Computed values

V2W3C5 in Amm2 was studied in MACE-MPA-0 (machine-learned potential), where its atomic volume equals 9.9 Å3/atom.
MgTi2Au3 in P4/mmm was studied in r²SCAN+D3(BJ), where its atomic volume equals 16.8 Å3/atom.
Within r²SCAN, ordered SnS0.2Se0.6Te0.2 in R3m (uniaxially strained by -0.75% along [0001]) is found to have an atomic volume of 27.8 Å3/atom.
Ca2LaNbO6 in R3 (+1% isotropic strain within the (0001) plane) was studied in GGA-PBEsol, where its atomic volume equals 14.3 Å3/atom.
Within LDA, KAlSe2 in I-42d is found to have an atomic volume of 26.9 Å3/atom.
Within vdW-DF-cx, SrPdH2 in R-3m is found to have an atomic volume of 16.7 Å3/atom.
ZnO in P63mc was studied in rigid-ion Morse (force field), where its atomic volume equals 11.7 Å3/atom.
LaPtIn3 in I4mm (-2% isotropic strain within the (001) plane) was studied in HISS, where its atomic volume equals 24.5 Å3/atom.
Within HSE, Pt3Cu in P6_3/mmc is found to have an atomic volume of 14.5 Å3/atom.
Na2SrSiO4 in I-42m was studied in GGA-PBEsol, where its atomic volume equals 13.1 Å3/atom.
Within r²SCAN+rVV10, Ba2LaNbO6 in I4/m (uniaxially strained by -0.8% along [100]) is found to have an atomic volume of 16.0 Å3/atom. Measurements on unstrained Ba2LaNbO6 (C2/m) find a volume of 15.61 Å³/atom (300 K, diffraction).
CaTaN2 in R-3m was studied in AM05, where its atomic volume equals 11.8 Å3/atom.
Sc2Co3Ga in R-3m (uniaxially strained by -1% along [1-100]) was studied in PET-OMat-S (machine-learned potential), where its atomic volume equals 14.2 Å3/atom.
Within SCAN+rVV10, CuO in P4_2/mmc is found to have an atomic volume of 10.7 Å3/atom. Experiment gives CuO (C2/c) a volume of 10.13 Å³/atom (diffraction).
Zr2InN in R-3m was studied in r²SCAN, where its atomic volume equals 17.5 Å3/atom.
Within LDA, SrCa2As2 in P-3m1 is found to have an atomic volume of 28.7 Å3/atom.
Within HISS+SOC, SrTaO3 in P4/mbm is found to have an atomic volume of 12.9 Å3/atom.
TiSiO4 in I-4m2 was studied in r²SCAN+D3(BJ)-ATM, where its atomic volume equals 10.0 Å3/atom.
Within HSE, KYSSe in R3m is found to have an atomic volume of 27.5 Å3/atom.
Within PET-OMAD-S (machine-learned potential), Pd2AgAl in P4/mmm is found to have an atomic volume of 14.7 Å3/atom.
Ru2Pt in C2/c was studied in HSE, where its atomic volume equals 13.8 Å3/atom.
Within GGA-PBEsol, Cd2LaS3 in P-3m1 is found to have an atomic volume of 21.6 Å3/atom.
BaSrIn in F-43m was studied in rev-vdW-DF2, where its atomic volume equals 46.6 Å3/atom.
YOs2Si2 in I4/mmm was studied in GGA-PBEsol, where its atomic volume equals 16.4 Å3/atom.
CoTe in P6_3/mmc was studied in r²SCAN, where its atomic volume equals 17.2 Å3/atom.
Ba4Sb2O in I4mm was studied in HSE, where its atomic volume equals 36.5 Å3/atom. In experiments on Ba4Sb2O (I4/mmm), the volume is 33.55 Å³/atom (diffraction).
ordered Ga0.8Al0.2P0.2Sb0.8 in R3m was studied in PET-MAD-S 1.6 (machine-learned potential), where its atomic volume equals 27.3 Å3/atom.
Within r²SCAN+rVV10, NiCu2Sn4 in C2/m is found to have an atomic volume of 18.7 Å3/atom.
Within HISS, YRh2AlGa in Fmm2 is found to have an atomic volume of 17.5 Å3/atom.
Within r²SCAN, B1 TaC (uniaxially strained by +1.5% along [110]) is found to have an atomic volume of 11.2 Å3/atom. In experiments on unstrained TaC (Fm-3m), the volume is 11.04 Å³/atom (diffraction).
Within r²SCAN, AuCu in R-3m (remark: doubtful: two programs disagree under PBEsol) is found to have an atomic volume of 14.8 Å3/atom. Measurements on AuCu (P4/mmm) find a volume of 14.39 Å³/atom (diffraction).
CdZn5O6 in C222 was studied in GGA-PBEsol, where its atomic volume equals 12.4 Å3/atom.